{"compound": "Mg2CdZn3O6", "space_group": "#8", "system": "-0.5% isotropic strain within the (001) plane", "method": "GGA-PBEsol", "lattice constant a [angstrom]": 17.03, "cell length b [angstrom]": 3.256, "cell length c [angstrom]": 5.694, "calculated density [g cm⁻³]": 5.037, "mean nearest-neighbour distance [angstrom]": 1.977, "d_min(Cd–first shell) [angstrom]": 2.142}
{"compound": "O3-type sodium thiochromite", "experimental value": "volume = 17.77 Å³/atom (300 K, diffraction)", "method": "SevenNet-0 (machine-learned potential)", "cell volume per atom [A^3/atom]": 18.1}
{"compound": "VSnSe4", "space_group": "#10", "method": "HSE", "largest local spin magnetic moment μ_spin [μ_B]": 1.600}
{"compound": "Sc6Ni16Ge7", "space_group": "Fm-3m", "method": "GGA-PBE", "largest local spin magnetic moment μ_spin [μ_B]": 0.000}
{"compound": "Fe8Co7Ni", "space_group": "#123", "method": "MACE-MPA-0 (machine-learned potential)", "E_f [eV atom⁻¹]": -0.04}
{"compound": "PbSi4C5", "space_group": "#160", "method": "GFN1-xTB (tight binding)", "direction-averaged hole mass m_h (harmonic mean) [m0]": 1.500, "Hill shear modulus [GPa]": 113.3, "polycrystalline Young's modulus (Hill) [GPa]": 281.0, "elastic stiffness c11 [GPa]": 349.6, "elastic stiffness c12 [GPa]": 112.0}
{"compound": "Li4FeF7", "space_group": "#216", "method": "r²SCAN", "net spin moment [μ_B/atom]": 0.00}
{"compound": "LaScAl2O6", "space_group": "#44", "method": "GGA-PBEsol", "lattice constant a [angstrom]": 5.291, "cell length b [angstrom]": 7.399, "cell length c [angstrom]": 5.216, "calculated density [g cm⁻³]": 5.429, "mean nearest-neighbour distance [angstrom]": 1.958}
{"compound": "wurtzite zinc(II) sulfide", "space_group": "#186", "system": "+1.5% (10-10) biaxial strain, out-of-plane dimension fixed", "experimental value": "unstrained ZnS (sphalerite, F-43m): static permittivity = 8.37 (298 K, at 10 kHz)", "method": "GGA-PBEsol", "low-frequency dielectric constant": 9.2}
{"compound": "tetragonal germanium oxide", "system": "under 2.5 GPa", "experimental value": "GeO2 (P42/mnm) at ambient pressure: volume = 9.26 Å³/atom (diffraction)", "method": "rVV10", "cell volume per atom [A^3/atom]": 9.7}
{"compound": "YRu2P2", "space_group": "#139", "system": "uniaxial [001] strain of +1%", "method": "r²SCAN", "cell volume per atom [A^3/atom]": 15.7}
{"compound": "GaGe", "space_group": "#216", "system": "constrained to the SnGe lattice", "method": "GGA-PBEsol", "mean nearest-neighbour distance [angstrom]": 2.648, "average Ga-site bond length (4 nearest neighbors) [angstrom]": 2.648}
{"compound": "ordered HgS0.625Se0.375", "space_group": "#156", "system": "uniaxial [0001] strain of +0.8%", "method": "GGA-PBEsol", "cell volume per atom [A^3/atom]": 26.9}
{"compound": "MnFe2Si", "space_group": "Fm-3m", "system": "+1.2% uniaxial strain along [111]", "method": "GGA-PBEsol", "DOS near E_F (about ±0.2 eV) [states/eV per atom]": 0.996, "average electron speed at the Fermi level [10⁵ m/s]": 1.324, "near-E_F spin polarization [%]": 97.97, "largest local spin magnetic moment μ_spin [μ_B]": 2.413, "strain energy [meV/atom]": 2.059, "σ (uniaxial, tension positive) [GPa]": 5.080}
{"compound": "Pb2HfSnO6", "space_group": "Pmm2", "system": "on the lattice of Pb2TiSnO6", "method": "GGA-PBE", "theoretical smallest direct gap [eV]": 2.485}
{"compound": "tin monotelluride", "space_group": "#166", "system": "constrained to the GeTe lattice", "method": "SCAN", "remark": "doubtful", "DOS near E_F (about ±0.2 eV) [states/eV per atom]": 0.147}